Calculated properties

## alpha-quartz silica
PET-OMAD-S (machine-learned potential) results
shear modulus (Hill average): 39.98 GPa
Young's modulus (Hill average): 85.75 GPa
elastic constant C11: 78.71 GPa
elastic constant C12: 6.66 GPa
elastic constant C13: 10.10 GPa
elastic constant C33: 90.84 GPa
measured: shear modulus = 44.3 GPa (295 K, Voigt-Reuss-Hill average of measured elastic constants), Young's modulus = 76 GPa (quartz, single crystal, whisker, along whisker axis), C11 = 86.74 GPa (alpha quartz, single crystal), C12 = 6.99 GPa (alpha quartz, single crystal), C13 = 11.91 GPa (quartz, single crystal, constant electric field), C33 = 107 GPa (quartz, single crystal)